Simulation summary

Calculations on CdI2-type MgI$_2$ with r2SCAN yield a lattice constant a of 4.181 Å and a lattice parameter c of 7.172 Å. Experimentally, MgI2 (P-3m1) has a = 4.14, c = 6.9 Å (CdI2 type).
Calculations on Ru$_2$Ge$_3$ (space group P$\bar{4}$c2) with rVV10 yield a lattice constant a of 5.838 Å and a lattice parameter c of 9.467 Å. As measured, it has a = 5.67, c = 9.184 Å (diffraction).
With HSEsol, we obtain for RhSi (space group P2$_1$/c) a lattice constant a of 4.546 Å, a lattice constant b of 4.526 Å, a lattice parameter c of 5.486 Å and a unit-cell angle β of 115.92 °. When it is measured, a = 4.589, b = 4.573, c = 5.524 Å (powder, on the paper's own axes).
With B3LYP, we obtain for inverse spinel CoGa$_2$O$_4$ (space group Imma) a lattice constant a of 5.845 Å, a lattice constant b of 5.979 Å and a lattice parameter c of 8.423 Å.
Calculations on BiSeI (space group Pnma) with PBE (remark: it relaxed far from the starting structure) yield a lattice constant a of 8.825 Å, a lattice constant b of 4.253 Å and a lattice parameter c of 12.113 Å. In experiments on it, a = 8.697, b = 4.221, c = 10.574 Å (293 K, diffraction, on the paper's own axes).
Calculations on rock-salt RbI (space group Fm$\bar{3}$m) with AM05 yield a lattice constant a of 7.452 Å. As measured, it has a = 7.34 Å.
With vdW-DF3-opt2, we obtain for Li$_2$ZnGe (space group F$\bar{4}$3m) a lattice constant a of 6.115 Å. When it is measured, a = 6.114 Å (cubic, single crystal, 173 K, single-crystal X-ray diffraction).
Calculations on spinel HgCr$_2$Se$_4$ with PBEsol yield a lattice constant a of 10.694 Å. Experiment gives it a = 10.743 Å (spinel).
Calculations on Ag$_2$GeS$_3$ (space group Cmc2$_1$) with HSE06 yield a lattice constant a of 11.999 Å, a lattice constant b of 7.039 Å and a lattice parameter c of 6.463 Å. When Ag2GeS3 (Cmc21) is measured, a = 11.79, b = 7.075, c = 6.342 Å (powder XRD refinement, on the paper's own axes).
Calculations on D023 ZrAl$_3$ with vdW-DF-cx yield a lattice constant a of 3.998 Å and a lattice parameter c of 17.231 Å. Experimentally, it has a = 3.999, c = 17.283 Å.
With BEEF-vdW, we obtain for scheelite CaWO$_4$ a lattice constant a of 5.331 Å and a lattice parameter c of 11.627 Å. Measurements on it find a = 5.243, c = 11.376 Å (scheelite, single crystal, single-crystal X-ray diffraction).
With r2SCAN+D4, we obtain for TlAgTe$_2$ (space group I$\bar{4}$m2) a lattice constant a of 3.535 Å and a lattice parameter c of 18.787 Å. Measurements on it find a = 3.92, c = 15.22 Å (diffraction).
Calculations on NaH$_3$Se$_2$O$_6$ (space group P2$_1$/c) with LAK yield a lattice constant a of 5.789 Å, a lattice constant b of 4.862 Å, a lattice parameter c of 11.563 Å and a unit-cell angle β of 118.66 °.
With r2SCAN0, we obtain for V2AlC MAX phase (space group P63/mmc) a lattice constant a of 2.859 Å and a lattice parameter c of 13.004 Å. Experimentally, it has a = 2.911, c = 13.101 Å (single crystal, single-crystal X-ray diffraction).
Calculations on Ba$_2$GaSe$_4$ (space group P2$_1$/c) with PBE0 yield a lattice constant a of 13.290 Å, a lattice constant b of 6.472 Å, a lattice parameter c of 20.910 Å and a unit-cell angle β of 104.21 °. Experimentally, Ba2GaSe4 (P21/c) has a = 13.239, b = 6.431, c = 20.643 Å (single crystal, single-crystal X-ray diffraction, on the paper's own axes).
With B3LYP, we obtain for Pb$_7$O$_4$(BO$_3$)Br$_3$ (space group C2/c) (remark: it relaxed far from the starting structure) a lattice constant a of 17.405 Å, a lattice constant b of 9.060 Å, a lattice parameter c of 22.376 Å and a unit-cell angle β of 99.09 °.
With r2SCAN, we obtain for CsOH (space group Cmc21) a lattice constant a of 4.334 Å, a lattice constant b of 11.424 Å and a lattice parameter c of 4.495 Å.
Calculations on AlB2-type MnB2 (space group P6/mmm) with HSE06+D3 yield a lattice constant a of 3.003 Å and a lattice parameter c of 3.067 Å. In the lab, it shows a = 3.007, c = 3.037 Å (AlB2 type).
Calculations on hexagonal close-packed Ru with vdW-DF-cx yield a lattice constant a of 2.696 Å and a lattice parameter c of 4.255 Å. In the lab, Ru (P63/mmc) shows a = 2.7, c = 4.27 Å (hcp, 293 K).
Calculations on Li$_3$NiCoMnO$_6$ (space group C2) with BLYP yield a lattice constant a of 5.056 Å, a lattice constant b of 8.755 Å, a lattice parameter c of 5.090 Å and a unit-cell angle β of 109.44 °.
With B3LYP, we obtain for rock-salt CaSe (space group Fm$\bar{3}$m) a lattice constant a of 6.008 Å. As measured, it has a = 5.924 Å (rock salt).
With HSEsol, we obtain for Na$_3$VB$_6$O$_{13}$ (space group P2$_1$2$_1$2$_1$) a lattice constant a of 7.631 Å, a lattice constant b of 10.154 Å and a lattice parameter c of 12.493 Å. In the lab, it shows a = 7.736, b = 10.188, c = 12.57 Å (273 K, diffraction, on the paper's own axes).
With BEEF-vdW, we obtain for Ti$_3$O$_5$(OH)$_2$ (space group C2/m) a lattice constant a of 16.531 Å, a lattice constant b of 3.754 Å, a lattice parameter c of 9.613 Å and a unit-cell angle β of 98.80 °.
With revPBE, we obtain for TmNi2B2C (space group I4/mmm) a lattice constant a of 3.513 Å and a lattice parameter c of 10.573 Å. When it is measured, a = 3.49, c = 10.628 Å (5 K, 11B-enriched, neutron powder diffraction).
Calculations on yellow-phase CsPbI$_3$ with PBE yield a lattice constant a of 10.887 Å, a lattice constant b of 4.891 Å and a lattice parameter c of 18.210 Å. Measurements on it find a = 10.434, b = 4.79, c = 17.761 Å (293 K, diffraction, on the paper's own axes).
With B3LYP, we obtain for antifluorite Rb$_2$O (space group Fm$\bar{3}$m) a lattice constant a of 6.874 Å. Experiment gives Rb2O (Fm-3m) a = 6.74 Å (fluorite, X-ray diffraction).
Calculations on filled skutterudite PrFe$_4$P$_{12}$ with PBE+D3 yield a lattice constant a of 7.733 Å. As measured, it has a = 7.815 Å (filled skutterudite).
Calculations on α-BeH$_2$ with revPBE yield a lattice constant a of 4.291 Å, a lattice constant b of 9.148 Å and a lattice parameter c of 7.748 Å. Experiment gives it a = 4.16, b = 9.082, c = 7.707 Å (diffraction, on the paper's own axes).
Calculations on CuSiO3·H2O (space group R-3) with PBEsol yield a lattice constant a of 14.571 Å and a lattice parameter c of 7.732 Å. When CuSiO3·H2O (R-3) is measured, a = 14.61, c = 7.8 Å (dioptase (phenacite type)).
Calculations on ilmenite NiTiO$_3$ with vdW-DF-cx yield a lattice constant a of 5.018 Å and a lattice parameter c of 13.589 Å. In experiments on it, a = 5.039, c = 13.811 Å (ilmenite type).
Calculations on Li2GeO3 (space group Cmc21) with vdW-DF2 yield a lattice constant a of 9.718 Å, a lattice constant b of 5.550 Å and a lattice parameter c of 5.017 Å. Experimentally, it has a = 9.634, b = 5.481, c = 4.843 Å (diffraction, on the paper's own axes).
Calculations on Hf$_5$Sn$_3$ (space group P6$_3$/mcm) with r2SCAN0 yield a lattice constant a of 8.391 Å and a lattice parameter c of 5.694 Å. When it is measured, a = 8.366, c = 5.708 Å (powder X-ray diffraction).